When wurtzite CdTe [P63mc] (-0.5% uniaxial strain along [0001]) is calculated with bond-order (force field) (remark: without LO-TO splitting), the highest Γ-point phonon frequency is 185 cm^-1. When unstrained CdTe (F-43m) is measured, the highest zone-centre phonon is 141 cm⁻¹ (Raman scattering).
We ran DFT-r2SCAN on Ga₄NP₂Sb [#160] and found that its mass per unit volume is 4.970 g/cm^3, its average nearest-neighbour interatomic distance is 2.248 angstrom, its unit-cell parameter a is 3.811 angstrom, its unit-cell parameter c is 37.97 angstrom and its avg. NN distance at the Sb site (4 neighbors) is 2.572 angstrom.
When AlGaBAs₃ [#20] is calculated with DD-RSH-CAM, the theoretical direct band gap is 1.876 eV.
When SnZn₂GeSb₄ [#82] is calculated with SevenNet-l3i5 (machine-learned potential), the G_VRH is 11.33 GPa, the VRH-averaged elastic modulus E is 30.88 GPa, the c11 is 48.31 GPa, the c12 is 32.37 GPa, the c13 is 31.56 GPa and the c33 is 48.61 GPa.
We ran HSEsol on K2CaCdP2 [P-4m2] and found that its theoretical band gap Eg is 1.64 eV.
When Hf₃FeMn₂Sb₆ [#162] is calculated with DFT-r2SCAN, the mass per unit volume is 8.606 g/cm^3, the average nearest-neighbour interatomic distance is 2.810 angstrom, the unit-cell parameter a is 7.064 angstrom, the unit-cell parameter c is 6.392 angstrom, the mean Mn–neighbor distance (6 nearest neighbors) is 2.789 angstrom and the mean Fe–neighbor distance (6 nearest neighbors) is 2.773 angstrom.
When Mg₃GeN₃ [#148] is calculated with DFT-HSE06, the ΔEf is -0.56 eV per atom.
When Cs2Pd2CoS4 [Fmmm] is calculated with r2SCAN+rVV10, the volume per atom is 25.4 A^3/atom.